Calculated properties

| Compound | Space group | System | experiment | Theory | Remark | Volume per atom [A^3/atom] |
|---|---|---|---|---|---|---|
| MoCrN2 | P3m1, trigonal | -2% strain applied along the [1-100] axis | - | TPSS | - | 9.1 |
| Ga | Cmce, orthorhombic | ε_biax = -0.5% in the (100) plane | unstrained Ga (Cmce): volume = 19.47 Å³/atom (diffraction) | GGA-PBEsol | doubtful: the k-mesh, or the interpolation on it, may be too coarse | 19.3 |
| NbTiAlO6 | P4_2nm, tetragonal | +1% strain applied along the [110] axis | - | GGA-PBEsol | - | 10.4 |
| TaNbW2 | P2/m | +3% uniaxial strain along [010] | - | GGA-PBE | - | 17.1 |
| MoSeS | P-3m1 | -1.5% uniaxial strain along [11-20] | - | r²SCAN+D3(BJ) | - | 18.9 |
| RhCo3Pt | R3m | - | - | GGA-PBEsol | - | 12.3 |
| ordered GeSe0.5Te0.5 | P4/mmm, tetragonal | P = 2 GPa | - | AM05 | - | 23.1 |
| cubic LuH2 | - | ε_biax = -1% in the (001) plane | unstrained LuH2 (Fm-3m): volume = 10.62 Å³/atom (diffraction) | r²SCAN | - | 10.3 |
| h-BN-type MgO | - | +2.25% strain applied along the [0001] axis | unstrained MgO (Fm-3m): volume = 9.34 Å³/atom (diffraction) | DFT-LDA | - | 10.8 |
| In3Ga3Al2As8 | P3m1 | +2.4% biaxial strain in the (0001) plane | - | PET-OMat-S (machine-learned potential) | - | 26.9 |
| Ho5Co2Ni15Ge8 | Amm2 | - | - | GGA-PBE | - | 14.7 |
| MoTi | Cmmm, orthorhombic | P = 8 GPa | - | EAM (force field) | doubtful: it relaxed to a cell whose proportions differ from the given one's by over 8% | 15.8 |
| HfV2C2Si | P3m1 | - | - | PET-OMat-S (machine-learned potential) | - | 12.1 |
| Ta3SbO10 | Pmm2, orthorhombic | - | - | GGA-PBEsol | - | 13.8 |
| Ba2ZrSnO6 | P4/mmm | -1.2% biaxial strain in the (110) plane | - | rigid-ion Morse (force field) | - | 14.2 |
| ZrSiC2 | R3m, rhombohedral | +1.6% strain applied along the [0001] axis | - | GGA-PBEsol | - | 13.3 |
| 4H-GeC | - | ε_biax = -2% in the (0001) plane | - | SCAN | - | 11.5 |
| Ga4Se3S | P3m1 | - | - | MACE-MPA-0+D3(BJ) (machine-learned potential) | - | 23.9 |
| B2 RuZr | - | - | volume = 17.21 Å³/atom (diffraction) | r²SCAN | - | 17.3 |
| ReCoBa2O6 | Fm-3m, cubic | - | - | SevenNet-0 (machine-learned potential) | - | 13.8 |
| LuGaO3 | P63/mmc | -1.6% biaxial strain in the (11-20) plane | - | GGA-PBE | - | 11.9 |
| CrSi2-type TaGe2 | - | ε_biax = +1.5% in the (0001) plane | unstrained TaGe2 (P6222): volume = 15.79 Å³/atom (diffraction) | PW91 | - | 17.0 |
| SnPbRb2IBr5 | Pmmm, orthorhombic | - | - | GGA-PBEsol | - | 40.5 |
| ordered In0.5Ga0.5As0.5Sb0.5 | R3m, rhombohedral | ε_biax = +1.5% in the (0001) plane | - | PET-OMat-S (machine-learned potential) | - | 30.5 |
| theta-TaN | - | - | volume = 10.78 Å³/atom (diffraction) | GGA-PBE | - | 10.8 |
| tetragonal Ruddlesden-Popper Hf2Sr3O7 | - | - | - | SCAN | - | 14.5 |
| ordered MgS0.5Se0.5 | R-3m, rhombohedral | - | - | PET-OMat-S (machine-learned potential) | - | 19.3 |
| ScNi2 | Fd-3m | - | volume = 13.72 Å³/atom (diffraction) | r²SCAN | - | 13.4 |
| Co4GeTi | P-6m2 | - | - | MACE-MPA-0 (machine-learned potential) | - | 11.9 |
| Sr2ZrSnO6 | I4/m | - | - | PET-MAD-S 1.6 (machine-learned potential) | - | 13.6 |
| Hf2Pb2N3F3 | Pmmm, orthorhombic | P = 12 GPa | - | GGA-PBE | - | 14.0 |
| MoN | P6_3/mmc, hexagonal | ε_biax = -0.8% in the (0001) plane | unstrained MoN (P63mc): volume = 10.01 Å³/atom (diffraction) | r²SCAN | - | 9.9 |